Calculated properties

Formula, Symmetry, System, lab value, Functional, Result
Ba2Si3O8, P21/c, -, "formation enthalpy = -1002.5 kcal/mol, or -3.3439 eV/atom (298 K)", r2SCAN meta-GGA, formation energy -3.2 eV/atom
Ir2Nb, P4/mcc, -, -, r²SCAN+rVV10, volume 16 Å³/atom
ZrHfO2S2, Pmma, -, -, HSE06 hybrid DFT, volume 13 Å³/atom
PbTc2Mo7, Cmcm, -, -, DFT (PBEsol), computed band gap 0.0 eV
Ga2Nb2GeSi, Pm, -, -, r2SCAN meta-GGA, net magnetic moment 0.0 μB/atom
Sn2Cu2Ir3Hf3Sc2Sb3, Imm2, (010) facet, -, r2SCAN meta-GGA, work function 4.2 eV
Mg5Sc, P3m1, pH: 7, -, "a Pourbaix diagram (r²SCAN, with tabulated energies of ions and oxides)", "driving force to decompose in water at pH 7 and 0 V 4.49 eV per atom; share of its atoms other than O and H that dissolve or leave as gas at pH 7 and 0 V 83 %; volume of the solids with oxygen that it turns into at pH 7 and 0 V, over its own 0.2"
strontium zirconate, R-3c, -, -, r2SCAN meta-GGA, net magnetic moment 0.0 μB/atom
melilite-type MgBa2Ge2O7, -, (201) facet, -, r²SCAN+rVV10, surface energy 1.1 J/m2
Nb7S2, I4/mmm, -, -, r²SCAN+D4, shear modulus 35 GPa; Young's modulus 96 GPa
Ti3MnO8, P2/m, -, -, r²SCAN+U, density 3.88 g/cm³; energy above competing phases 40 meV/atom
Cs2BeI4, Pnma, (001) surface, -, band alignment in G0W0 (on r²SCAN's bands), ionisation energy by G0W0 at the most stable face 7.25 eV; electron affinity by G0W0 at the most stable face 0.92 eV
Sn2HfBa3O9, P4/mmm, -, -, r2SCAN meta-GGA, shear modulus 105 GPa; Young's modulus 259 GPa
Na3SiTe3, P2_1/c, -, -, r²SCAN+rVV10, bulk modulus 21 GPa
Nb8CuBa8K7S32, P1, -, -, HSEsol, formation energy -1.5 eV/atom
InAsSe3, Cmc21, -, -, HSE06+D3, volume 23 Å³/atom